{"compound": "RuOs", "space_group": "P-6m2", "system": "m/n superlattice, m = 1, n = 1", "method": "r²SCAN", "resistivity times mean free path, ρλ (along c) [10⁻¹⁶ Ω m²]": 4.176}
{"compound": "HfTiGe2Si2", "space_group": "F222", "system": "1 + 1 superlattice", "method": "PBE", "calculated band gap [eV]": 0.00}
{"compound": "GeSe2", "system": "two-dimensional crystal, bilayer, one layer rotated by 180°, Se directly above Se", "method": "r2SCAN+D3(BJ)", "binding energy of the two layers [J/m²]": 0.187}
{"compound": "wurtzite CdS", "space_group": "P63mc", "method": "HSE06@PBE", "calculated band gap [eV]": 2.06, "expt.": "band gap 2.42 eV"}
{"compound": "ordered In0.5Ga0.5S0.5Se0.5", "system": "two-dimensional crystal", "method": "PBE+D3(BJ)", "ionization potential [eV]": 5.87}
{"compound": "ordered Cd0.5Hg0.5O", "space_group": "P4/mmm", "system": "m/n superlattice, m = 1, n = 1", "method": "PET-OMat-S (machine-learned potential)", "volume [Å³ per atom]": 14.4, "expt.": "Cd0.5Hg0.5O (C2/m): volume 15.04 Å³/atom (diffraction)"}
{"compound": "alpha-Cr", "method": "SCAN", "volume [Å³ per atom]": 11.1, "expt.": "volume 11.99 Å³/atom (diffraction)"}
{"compound": "ordered Al0.5Ga0.5N", "space_group": "Pca21", "system": "m/n superlattice, m = 2, n = 2", "method": "PBE", "mean distance from Al to its 4 nearest neighbours [Å]": 1.908}